Calculated properties

formula & symmetry & case & lab value & functional & remark & calculated band gap [eV] \\
\hline
rhombohedral ordered SnS$_{1.5}$Se$_{0.25}$Te$_{0.25}$ & R3m & - & - & PBE0 & - & 1.76 \\
hexagonal Ga$_{3}$CoSc$_{3}$Ge$_{2}$ & P-62m & uniaxial strain ε = -1.5% along [1-100] & - & HSE12s & - & 0.00 \\
Y2C3N6 & C2/m & -2.4% biaxial strain in the (001) plane & - & hybrid DFT (HSE06) & - & 3.47 \\
trigonal Zn$_{2}$Ni$_{2}$NbTi & P-3m1 & +1.5% biaxial strain parallel to (0001), zero out-of-plane strain & - & HLE17 & - & 0.00 \\
Heusler Fe$_{2}$MnSi & - & +3% biaxial strain parallel to (001), zero out-of-plane strain & - & MS-B86bl & - & 0.00 \\
orthorhombic PbSi$_{3}$ & Pmmn & - & - & DFT (r2SCAN) & - & 0.00 \\
Cs$_{3}$TaSe$_{4}$ & I$\bar{4}$2m, tetragonal & - & - & hybrid DFT (HSE06) & - & 3.15 \\
alpha-CTa$_{2}$ & P-3m1 & at a pressure of 7.5 GPa & CTa2 (P-3m1) at ambient pressure: band gap 0 eV (a metal, no gap) & DFT (PBEsol) & - & 0.00 \\
tetragonal NiPt$_{4}$Mn$_{4}$ & I4/mmm & - & - & DFT (PBEsol) & not the ground state & 0.00 \\
orthorhombic Cu$_{2}$SrO$_{3}$ & Cmmm & - & - & hybrid DFT (HSE06) & - & 0.00 \\
monoclinic ordered Hf$_{0.5}$Ti$_{0.5}$S$_{0.5}$Se$_{1.5}$ & Pm & shear strain of +3% between the [010] and [100] directions & - & HSE06+D3(BJ) & - & 0.50 \\
Cd2Zn2SeTe3 & Fmm2 & C2 order & - & GW (G0W0@HSE06) & - & 1.75 \\
F$_{6}$NaRhSr & P312 & under biaxial strain of +2.4% in the (0001) plane & - & DD-RSH-CAM & doubtful: the step to a band edge, which was taken from another method's bands, may not hold here & 9.35 \\
rhombohedral LaH$_{2}$Br & R-3m & - & - & DD-r²SCANH & - & 3.88 \\
monoclinic TiCs$_{2}$Br$_{4}$I$_{2}$ & C2/m & at the lattice parameters of Rb$_{2}$TiBr$_{4}$I$_{2}$ & unstrained TiCs2Br4I2 (alloy, Fm-3m): optical gap 1.13 eV (indirect optical onset) & BEEF-vdW & - & 1.17 \\
orthorhombic BiTaGa$_{2}$O$_{8}$ & Cmmm & at a pressure of 6 GPa & - & hybrid DFT (HSE06) & - & 1.91 \\
rhombohedral GaZnScO$_{4}$ & R3m & biaxially strained by -1.2% in the (0001) plane & - & DFT (PBEsol) & - & 2.31 \\
rhombohedral Ga$_{3}$AsTe$_{3}$ & R3m & at a pressure of 1.5 GPa & - & BEEF-vdW & doubtful: it relaxed to a cell whose proportions differ from the given one's by over 8% & 0.00 \\
orthorhombic Pt$_{8}$WNb$_{3}$ & Immm & - & - & HSE12s & - & 0.00 \\
monoclinic FeCrSr$_{4}$O$_{6}$ & C2/m & uniaxial strain ε = -0.8% along [001] & - & hybrid DFT (HSE06) & - & 2.07 \\
tetragonal AlAg$_{6}$Li & P4/mmm & - & - & WC & - & 0.00 \\
RbSc5Te8 & C2/m & +1% uniaxial strain along [100] & - & DFT (PBEsol) & doubtful: the gap is so narrow that the bands may be crossed or inverted & 0.12 \\
monoclinic Ti$_{4}$PbO$_{9}$ & C2 & at the lattice parameters of PbGe$_{4}$O$_{9}$ & - & DFT (PBEsol) & - & 2.79 \\
tetragonal HfMnCu$_{2}$S$_{4}$ & I-42m & biaxially strained by -1% in the (010) plane & - & LC-ωPBE & - & 7.53 \\
orthorhombic Al$_{12}$Ru$_{3}$Fe & Amm2 & biaxially strained by -0.75% in the (001) plane & - & revTPSS & - & 0.00 \\
orthorhombic HgBa$_{2}$As$_{2}$ & Cmc2$_{1}$ & - & - & r²SCAN+D3(BJ) & - & 0.35 \\
KBaMo6Se6 & P-6 & on the lattice of KBaMo6Te6 & - & r²SCAN+SOC & - & 0.00 \\
zircon-type HfSiO$_{4}$ & - & uniaxial strain ε = +1.5% along [110] & unstrained HfSiO4 (amorphous): band gap 6.0 eV & HSE06@PBE & - & 7.38 \\
Ca5Ir3S12 & P-62m & +1.6% uniaxial strain along [1-100] & - & hybrid DFT (HSE06) & - & 0.00 \\
orthorhombic CdSnPbSe$_{3}$ & Imm2 & - & - & GW (G0W0@r²SCAN) & - & 0.36 \\
rhombohedral In$_{2}$Ag$_{3}$Cu$_{3}$ & R-3m & biaxially strained by +3% in the (10-10) plane & - & HLE17 & - & 0.00 \\
orthorhombic ordered Mg$_{0.4}$Hg$_{0.4}$Zn$_{0.2}$Se & Imm2 & - & - & r²SCAN-L & - & 0.88 \\